Simulation summary

| crystal | symmetry | system | method | remark | computed band gap [eV] | observed |
|---|---|---|---|---|---|---|
| (001)-oriented Zr2BN surface | Cmcm | d_slab = 9.5 Å | HSE12s | - | 0.00 | - |
| ordered RbMg0.5Cd0.5F3 | Fm-3m | - | HSE06 hybrid DFT | - | 7.29 | - |
| YMoN3 | P21/m | - | HSE06 hybrid DFT | - | 2.27 | - |
| Mg2Pd2Ga3 | C2/m | (001) surface, 6.2 Å film | WC | - | 0.00 | - |
| ScPd5Ag2 | - | slab model of the (100) surface, thickness ≈ 8 Å, indexed as {110} in the underlying tetragonal cell, Zn substituted for the outermost Ag | DFT (PBEsol) | - | 0.00 | - |
| (100)-oriented Zr4RhGe surface | I422 | d_slab = 13.1 Å | HSE06 hybrid DFT | - | 0.00 | - |
| (110)-oriented LiI surface | Fm-3m | d_slab = 8.4 Å | HSE06 hybrid DFT | - | 4.75 | bulk LiI (rock salt, Fm-3m): band gap 6.1 eV (mostly low-temperature values) |
| (100)-oriented orthorhombic AgAlO2 surface | - | d_slab = 13.4 Å | HISS+SOC | - | 2.59 | bulk AgAlO2 (Pna21): band gap 2.83 eV |
| (010)-oriented La5YAs6 surface | C2/m | d_slab = 12.8 Å | r2SCAN meta-GGA | doubtful: the gap is so narrow that the bands may be crossed or inverted | 0.09 | - |
| (111)-oriented cubic Mg2Ge surface | - | d_slab = 7.4 Å | DFT-LDA | - | 0.72 | bulk Mg2Ge (antifluorite, Fm-3m): band gap 0.54 eV (298 K, indirect) |
| In6AsSb5 | Amm2 | - | HSE06 hybrid DFT | - | 0.00 | - |
| Ti4Bi3Sb | R3 | - | HSE12s | - | 0.00 | - |
| (100)-oriented CaMgSi2P4 surface | I-4 | d_slab = 12.6 Å | HSE06 hybrid DFT | - | 1.54 | - |
| CrRu6Pd2 | Immm | - | DFT (PBEsol) | - | 0.00 | - |
| (001)-oriented ordered PbS0.5Se0.5 surface | I41/amd | d_slab = 9.0 Å | HSE06 hybrid DFT | - | 1.19 | bulk PbS0.5Se0.5 (alloy, Fm-3m): band gap 0.33 eV (300 K) |
| Zr2Ru3NiSi3 | Amm2 | - | HSE06 hybrid DFT | - | 0.00 | - |